r2SCAN+rVV10 run on C10H12IN3O6S [P21/m] finished: calculated energy band gap = 2.33 eV
HSE06 run on Yb2CoFeO6 [C2/m] finished: calculated energy band gap = 2.81 eV
r2SCAN+rVV10 run on C4H6LiN3O6 [P-1] finished: calculated energy band gap = 3.92 eV
r2SCAN run on La2Pt3In4 [Pnma] finished: calculated energy band gap = 0.00 eV
r2SCAN+rVV10 run on Rb2U3S6 [C2/m] finished: calculated energy band gap = 0.00 eV
HSE06 run on BeC4O4·4H2O [Cmcm] finished: calculated energy band gap = 4.61 eV
r2SCAN+rVV10 run on ordered Rb0.5Li0.5BiSe2 [Cmcm] finished: calculated energy band gap = 0.98 eV
HSE06 run on PbTe [Pm-3m] finished: calculated energy band gap = 0.00 eV [experiment: PbTe (rock salt, Fm-3m): band gap = 0.19 eV (4 K, earlier experiment)]